DFT results

* Ta-Ru-Co-Al compound TaRuCoAl (No. 47): SOGGA density of states within about 0.2 eV of the Fermi level 0.606 states/eV per atom, mean Fermi velocity 3.313 10⁵ m/s, spin polarisation near the Fermi level 38.11 %, largest spin moment on one atom 0.609 μB
* CaAg2GeS3Se (P21), on the lattice of SrAg2GeS3Se: PBEsol (remark: doubtful: the gap is so narrow that the bands may be inverted) hole mass (harmonic mean over directions) 0.405 m_e
* CTe2 (P42/mnm), at 2 GPa: r2SCAN+rVV10 volume 30.6 Å³/atom
* Pd-Au-Cu-Sn compound Pd2AuCuSn4 (No. 164): mBEEF formation energy -0.41 eV/atom
* indium(III) antimonide (No. 53), -1.5% uniaxial strain parallel to [001]: HSE06 (remark: doubtful) energy relative to the unstrained cell 1.476 meV/atom
* strontium manganese molybdenum oxide (Sr2MnMoO6) (No. 87): vdW-DF-cx (remark: doubtful) density of states within about 0.2 eV of the Fermi level 0.314 states/eV per atom, spin polarisation near the Fermi level -38.87 %, largest spin moment on one atom 2.250 μB [experiment: Sr2MnMoO6 (P21/c): ordered moment 4.17 μB (for Mn, 1.8 K, neutron powder diffraction)]
* ordered Mg0.6Cd0.4S (No. 160): rev-vdW-DF2 hole mass (harmonic mean over directions) 0.742 m_e
* Sr-Ni-Ga compound SrNi2Ga2 (No. 129): PBEsol+DMFT theoretical band gap 0.00 eV
* BeMg6Te7 (R3): r2SCAN-L theoretical band gap 2.97 eV
* AgCd2AlSe4 (I-42m): r2SCAN elastic constant C33 65.08 GPa, elastic constant C44 23.45 GPa, Poisson's ratio (Hill average) 0.363, longitudinal speed of sound in a polycrystal 3.842 km/s, transverse speed of sound in a polycrystal 1.784 km/s, elastic Debye temperature 200.1 K
* tungsten aluminum oxide (WAlO4) (No. 88): vdW-DF2 density of states within about 0.4 eV of the Fermi level 0.474 states/eV per atom
* Zr2TiS4Se2 (Cm): B3LYP theoretical smallest direct gap 1.628 eV
* Ni-Pt-Ag-Cu compound NiPtAg4Cu10 (No. 6), uniaxial [001] strain of +3%, laterally clamped: r2SCAN+SOC density of states within about 0.4 eV of the Fermi level 0.385 states/eV per atom
* AgRbSiH6 (No. 149): rMS-RPBEl electron effective mass 0.40 m_e
* niobium tungsten vanadium sulfide (Nb2WVS8) (No. 65): HSE06 magnetic moment 0.12 μB/atom
* Sn2Mg2PAs3 (No. 6): HSE12s theoretical band gap 0.34 eV